We ran DFT-PBEsol on Au3 Co3 Pd1 Zn1 (P4mm, no. 99) and found that its volume is 13.9 Å³ per atom. When L12 Mg₃Sn is calculated with DFT-PBEsol, the volume is 22.0 Å³ per atom. When O2 Si1 (Ima2, no. 46) is calculated with Tersoff (force field), the volume is 18.8 Å³ per atom. As measured, O2 Si1 (P3221) has a volume of 12.58 Å³/atom (298 K, diffraction). We ran MACE-MPA-0 (machine-learned potential) on Pd2GeSi2 (I4/mmm) (remark: doubtful: it relaxed to a cell whose proportions differ from the given one's by over 8%) and found that its volume is 16.6 Å³ per atom. We ran DFT-PBE on Ga2Al4PAs5 (P3m1) and found that its volume is 23.6 Å³ per atom. We ran DFT-PBEsol on In1 La1 N3 Sc1 (Imm2, no. 44) and found that its volume is 14.4 Å³ per atom. We ran SCAN on CuAu-ordered GaAlAs₂ (P-4m2, no. 115) (+2% biaxial strain in the (001) plane) and found that its volume is 23.3 Å³ per atom. When Pd1 Pr2 Rh2 V9 (Cmcm, no. 63) is calculated with DFT-PBE, the volume is 16.8 Å³ per atom.